Computed values

Crystal & Symmetry & Functional & Volume at 300 K with vibrations by r2SCAN [Å³ per atom] & measured \\
\hline
NaTa3O8 & P21/c & r2SCAN, at 300 K with vibrations & 12.21 & NaTa3O8 (Ibam): volume = 11.05 Å³/atom (diffraction) \\
HfTi3B8 & P6/mmm & r2SCAN, at 300 K with vibrations & 8.96 & - \\
magnesium chromite & Fd-3m & r2SCAN, at 300 K with vibrations & 10.43 & volume = 10.32 Å³/atom (293 K, diffraction) \\
Ti2Pt & I4/mmm & r2SCAN, at 300 K with vibrations & 16.02 & - \\
MgZn3O4 & Cm & r2SCAN, at 300 K with vibrations & 11.91 & - \\
NiGeF6 & R-3 & r2SCAN, at 300 K with vibrations & 11.72 & - \\
V2P & Pnma & r2SCAN, at 300 K with vibrations & 12.67 & - \\
cubic Laves phase yttrium dialuminide & - & r2SCAN, at 300 K with vibrations & 20.43 & - \\
CaGeTe2 & R-3m & r2SCAN+rVV10, at 300 K with vibrations & 30.12 & - \\
FeB-type TiSi & Pnma & r2SCAN, at 300 K with vibrations & 14.89 & - \\
BaGe7P12 & R-3 & r2SCAN+rVV10, at 300 K with vibrations & 21.68 & - \\
Nb4N5 & I4/m & r2SCAN, at 300 K with vibrations & 11.36 & volume = 11.28 Å³/atom (diffraction) \\
rhombohedral germanium selenide & R3m & r2SCAN+rVV10, at 300 K with vibrations & 23.21 & GeSe (Pnma): volume = 22.91 Å³/atom (diffraction) \\
BaInO3 & Pm-3m & r2SCAN, at 300 K with vibrations & 15.42 & - \\
AcAlO3 & Pm-3m & r2SCAN, at 300 K with vibrations & 11.67 & - \\
TiNiSb & F-43m & r2SCAN, at 300 K with vibrations & 17.45 & volume = 16.92 Å³/atom (diffraction) \\
zinc-blende ZnS & F-43m & r2SCAN+rVV10, at 300 K with vibrations & 19.50 & volume = 19.78 Å³/atom (diffraction) \\
Nb3Al2N & P4132 & r2SCAN, at 300 K with vibrations & 14.63 & - \\
Cu2Al3 & P-3m1 & r2SCAN, at 300 K with vibrations & 14.77 & - \\
Zn3BeS4 & I-42m & r2SCAN, at 300 K with vibrations & 18.33 & - \\
DyIr6B4 & P6/mmm & r2SCAN, at 300 K with vibrations & 14.13 & - \\
Ca3ZnAl4O10 & Pca21 & r2SCAN, at 300 K with vibrations & 12.89 & - \\
tetragonal spinel Cu2GeO4 & - & r2SCAN, at 300 K with vibrations & 10.92 & - \\
Cr4SiS8 & F-43m & r2SCAN, at 300 K with vibrations & 18.25 & - \\